At the PET-OMAD-S+D3(BJ) (machine-learned potential) level, monoclinic Mo4 S3 Se2 Te3 (Pm) shows an average volume per atom of 19.4 Å³ per atom.
According to SevenNet-l3i5 (machine-learned potential), monoclinic Ge1 In2 O7 Si1 (Cm) has an average volume per atom of 12.9 Å³ per atom.
According to r²SCAN, GaY2N3 (P3m1) has an average volume per atom of 15.9 Å³ per atom.
According to PBE+D3(BJ), hexagonal Ga1 Li1 Se2 (P-6m2) has an average volume per atom of 24.0 Å³ per atom. In the lab, Ga1 Li1 Se2 (Pna21) shows a volume of 22.98 Å³/atom (diffraction).